Calculated properties

Experimentally, LaTaO4 (monoclinic P21/c) has a static permittivity of 21.2 (ceramic, 300 K, infrared reflectivity fit).
Q: What does r2SCAN give for orthorhombic LaTaO4?
A: The static dielectric constant is 47.6.

Q: What does r2SCAN give for SrCaCo2Si2 (Pmma, no. 51)?
A: The formation energy is -0.44 eV per atom.

Task: estimate the r2SCAN result for Ag5Cr3O12 (P-3m1, no. 164).
Answer: volume 13.2 Å³ per atom

Task: estimate the r2SCANh result for Sr2PbAl2O3 (R32).
Answer: calculated band gap 1.99 eV

Q: What does the study of doping limits (r2SCAN, against HSE06's band edges) give for Cs3Zn3As2P (Cmcm)?
A: The p-type doping limit above the valence-band top is -0.49 eV and the n-type doping limit below the conduction-band bottom is -0.43 eV.

Task: estimate the HSE06 result for SrNd2Co2ThO8 (P4/mmm, no. 123) (remark: 4f levels left out).
Answer: calculated band gap 2.86 eV

Q: What does HSE06 give for Sr4PtTi3O12 (P4/mnc, no. 128)?
A: The calculated band gap is 3.30 eV.

Q: What does DD-RSH-CAM with spin-orbit coupling give for Pd2S3 (Pmmn)?
A: The calculated band gap is 1.47 eV.

Task: estimate the HSE06 result for Mg3WN4 (Pmc21).
Answer: calculated band gap 4.54 eV

Q: What does r2SCAN give for YZr2V3N3 (Pmm2)?
A: The volume is 13.5 Å³ per atom.

Task: estimate the r2SCAN result for the (10-2) Sn2GeO6 surface (P2_1/c, no. 14).
Answer: surface energy 1.34 J/m²

Q: What does HSE06 give for RbCu10MnSb4S12Cl (Fmm2, no. 42)?
A: The volume is 21.2 Å³ per atom.

Task: estimate the derived from HSE06, and from the study of self-trapping (r2SCAN, with the carrier's self-interaction removed), with any spin-orbit correction result for BaMoO2F4 (P1, no. 1).
Answer: calculated band gap, with any spin-orbit shift, less the depth of the self-trapped hole's level 1.99 eV

Q: What does r2SCAN give for CaCoC2 (Amm2, no. 38)?
A: The largest atomic moment is 1.07 μB, the magnetisation is 0.00 T, the size of the spin polarisation at Fermi level is 0.00 % and the lead of parallel spins over the best other order is -18 meV per magnetic atom.

Q: What does r2SCAN give for the (120) MgZnO2 surface (Pna2_1, no. 33)?
A: The ionization potential is 5.73 eV.

Experiment gives Fe2P (P-62m) a formation enthalpy of -160.2 kJ/mol (298 K).
Q: What does r2SCAN give for Fe2P (R-3m)?
A: The formation energy is -0.21 eV per atom.